Simulation summary

compound  space group  system  functional  remark  result  observed
ordered MgCl1.5Br0.5  P3m1  -  DFT-LDA  -  ΔE_f -2.1 eV per atom  -
ordered Mg0.5Hg0.5S  P-4m2  -  GGA-PBEsol  doubtful  static ε_r 12  -
NaAu7O4  C2/m  -  GGA-PBEsol  -  effective mass of electrons 2.09 m₀  -
ordered Ti0.5Zr0.5O2  I-4m2  -  GGA-PBE  -  theoretical electronic band gap 2.2 eV  Ti0.5Zr0.5O2 (alloy, Pbcn): band gap = 3.65 eV (diffuse reflectance at room temperature)
LiMnF4  I41/amd  -  GGA-PBE  not the ground state  ΔE_f -2.6 eV per atom  -
ordered Hf0.5Zr0.5O2  I-4m2  -  r²SCAN  -  a 4.003 Å; lattice constant c 10.62 Å; calculated density 6.512 g/cm³; ⟨d_NN⟩ 2.066 Å; minimum distance from Hf to its nearest neighbors 2.062 Å; largest Hf–ligand distance in the first coordination shell 2.128 Å  -
layered perovskite distrontium titanate  -  -  TASK  -  theoretical lowest direct band-gap energy E_dir 2.959 eV  -
ordered Cd0.25Hg0.25Zn0.5S  P3m1  P3m1-type order, 10% pairs of dissimilar atoms  r²SCAN  -  atomic volume 23 Å³ per atom  -
wurtzite ZnO  P63mc  -  GW (G₀W₀@LDA)  -  theoretical lowest direct band-gap energy E_dir 2.197 eV  band gap = 3.4 eV (wurtzite, 300 K)
ordered Hf0.5Ti0.5O  P-6  -  GGA-PBEsol  -  N(E) within ~0.4 eV of E_F 0.159 states/eV per atom  -
TaVO5  Pnma  -  r²SCAN  -  magnetic moment per atom 0.0 μB per atom  -
HfVO4  I-4m2  at the lattice parameters of TiVO4  GGA-PBE  -  N(E) within ~0.2 eV of E_F 0.473 states/eV per atom; spin polarisation in the vicinity of the Fermi level 89.83 %; maximum spin magnetic moment on a single atom 0.948 μB  -
manganese aluminium boride MAB phase  Cmmm  -1.6% uniaxial deformation along [100]  GGA-PBE  -  N(E) within ~0.2 eV of E_F 0.489 states/eV per atom; spin polarisation in the vicinity of the Fermi level 39.61 %; maximum spin magnetic moment on a single atom 0.430 μB; elastic strain energy 2.465 meV per atom; uniaxial tensile stress (negative in compression) -5.446 GPa  unstrained Mn2AlB2 (Cmmm): ordered moment = 0.71 μB (for Mn, at 1.6 K, by neutron diffraction)
HfZr5N6  C2/m  +1% uniaxial deformation along [001]  GGA-PBE  -  N(E) within ~0.4 eV of E_F 0.324 states/eV per atom; elastic strain energy 1.309 meV per atom; uniaxial tensile stress (negative in compression) 3.747 GPa  -
GaB5P6  P31m  -  GGA-PBEsol  -  effective mass of electrons 0.30 m₀  -
RhO2 (rhodium(IV) oxide)  P42/mnm  at the lattice parameters of RuO2  GGA-PBE  -  theoretical electronic band gap 0.0 eV  -
MgSn3O4  Amm2  -  revTPSS  doubtful: it includes the strain energy of another functional's geometry  ΔE_f -1.6 eV per atom  -
SrCaFeNbO6  F-43m  under 5 GPa  GGA-PBE  -  a 7.714 Å; calculated density 5.388 g/cm³; ⟨d_NN⟩ 2.066 Å; minimum distance from Ca to its nearest neighbors 2.728 Å; largest Ca–ligand distance in the first coordination shell 2.728 Å; ΔV/V_0 -5.340 %  -
ZrTi3Se8  P-4m2  -  rSCAN  doubtful: it includes the strain energy of another functional's geometry  ΔE_f -1.2 eV per atom  -
TaVSe5  I4mm  under 0.5 GPa  MACE-MPA-0 (machine-learned potential)  -  atomic volume 37 Å³ per atom  -
AuPb4  Ccce  -  PET-MAD-S 1.6 (machine-learned potential)  -  atomic volume 30 Å³ per atom  -
ordered In0.25Ga0.25Al0.5N  I-4  +2.4% strain along the [100] axis, no transverse cell relaxation  DFT-LDA  -  minimum optical phonon frequency ω_min at the Γ point (imaginary modes negative) 179.0 cm^-1; mean electronic dielectric constant ε_∞ 5.606; orientationally averaged refractive index in the long-wavelength limit 2.368  -
beta-MoSi2  P6222  -  CHGNet 0.3.0 (machine-learned potential)  -  bulk modulus K 177 GPa  MoSi2 (I4/mmm): bulk modulus = 210 GPa
rock-salt aluminium nitride  -  under 3 GPa  HSE  -  theoretical electronic band gap 5.9 eV  AlN (wurtzite, P63mc) at ambient pressure: band gap = 6.2 eV (298 K)
Ni2GaAl  P4/mmm  -  GGA-PBE  -  N(E) within ~0.2 eV of E_F 0.428 states/eV per atom; average Fermi velocity 6.880 10⁵ m/s  -
ordered Hg3P0.5As0.5  P-6m2  under 1 GPa  PBE+D3(BJ)  -  a 5.968 Å; lattice constant c 5.661 Å; calculated density 12.45 g/cm³; ⟨d_NN⟩ 2.964 Å; minimum distance from As to its nearest neighbors 2.984 Å; largest As–ligand distance in the first coordination shell 3.308 Å  -
PbSn  F222  (100)-plane biaxial strain: -1%  PET-MAD-S 1.6 (machine-learned potential)  -  atomic volume 30 Å³ per atom  -
CsI  Fm-3m  +1.5% biaxial strain in the (001) plane  GGA-PBE  -  atomic volume 62 Å³ per atom  unstrained CsI (Pm-3m): volume = 47.62 Å³/atom (diffraction)
CaY2Ge2  P4/mbm  -  PET-OMat-S (machine-learned potential)  -  elastic constant C44 46.25 GPa; Poisson's ratio (Voigt–Reuss–Hill average) 0.248; isotropic aggregate V_P 4.801 km s⁻¹; transverse wave speed c_T in a polycrystalline solid 2.779 km s⁻¹; Debye temperature derived from elastic moduli 314.3 K  -
CaCl2 (calcium dichloride)  P42/mnm  under 1.5 GPa  r²SCAN  -  theoretical electronic band gap 6.0 eV  CaCl2 (Pnnm) at ambient pressure: band gap = 10.5 eV (single crystal, XPS and quantum yield)
ordered Ga0.625Al0.375N  P3m1  -  GGA-PBEsol  -  atomic volume 11 Å³ per atom  -
CaSc2TiO6  Imm2  -  MACE-MPA-0+D3(BJ) (machine-learned potential)  without LO-TO splitting  highest-frequency Γ mode without LO–TO splitting 681 cm^-1  -